Calculated properties

| Formula | Symmetry | Functional | Result | experiment |
|---|---|---|---|---|
| monoclinic Ba5Sn2O9 | C2/m, No. 12 | r2SCAN | bulk modulus 101 GPa | - |
| trigonal Lu2O2S | P-3m1, No. 164 | HSE06 | calculated min. direct gap 4.26 eV; calculated fundamental gap including spin–orbit effects 4.13 eV | optical gap = 4.48 eV (at an unstated temperature, by diffuse reflectance, on a powder), band gap = 4.48 eV (powder, diffuse reflectance) |